DFT results

AlPt2Sc3 (Immm), -1% equibiaxial strain in (001); DFT-PBEsol; lowest zone-center optical phonon frequency (negative if imaginary) 59.75 cm⁻¹
ScHfAu4 (P4/mmm); DFT-PBEsol; E_form -0.75 eV atom⁻¹
K2SrI4 (C2/m); DFT-PBEsol; Hill-averaged shear modulus G_H 3.80 GPa; E_VRH 10.03 GPa; Poisson's ratio (Hill) 0.318; longitudinal sound velocity v_l (polycrystalline) 1.996 km/s; shear sound speed (polycrystalline) 1.031 km/s
GaZn2Sc3 (P-3m1), +0.8% equibiaxial strain in (0001); DFT-r2SCAN; strain perpendicular to the (0001) plane -0.255 %
Zn2CaCs2Se3S (Cm), lattice fixed to that of Cs2SrZn2Se3S; DFT-HSE06; lowest zone-center optical phonon frequency (negative if imaginary) 38.60 cm⁻¹
ordered In0.2Al0.8Sb (I-4m2), -2.4% equibiaxial strain in (001); DFT-PBEsol; volume per atom 29.5 A^3/atom
ordered CaAs0.25P2.75 (P1); PET-OMat-S (machine-learned potential); E_form -0.56 eV atom⁻¹
IrCr3Zr2 (R-3m), lattice fixed to that of Zr2V3Ir; mBEEF; D(E) averaged from about 0.2 eV below to about 0.2 eV above E_F 1.190 states/eV per atom
ZrS2 (Pbca); DFT-r2SCAN; lowest zone-center optical phonon frequency (negative if imaginary) 64.96 cm⁻¹; direction-averaged optical dielectric constant 10.79; static refractive index n(0) averaged over directions 3.285; vs experimental value: ZrS2 (CdI2 type, P-3m1): electronic permittivity 9.23 (in the basal plane, 298 K, infrared reflectance); ZrS2 (P-3m1): refractive index 1.74 (along c)
δ-GaSe (P6_3mc), ε_[1-100] = +1%, uniaxial; GLLB-SC; calculated band gap E_g 1.64 eV; vs experimental value: GaSe (P63mc): band gap 2.3 eV (film, 3 layers, 77 K, scanning tunnelling spectroscopy)
NaGaS2 (P-3m1); WC; Debye temperature derived from elastic moduli 375.4 K
ordered HfTa0.5Nb0.5Ge (Immm), applied [001]–[010] shear of +3%; HSEsol+SOC; D(E) averaged from about 0.2 eV below to about 0.2 eV above E_F 0.344 states/eV per atom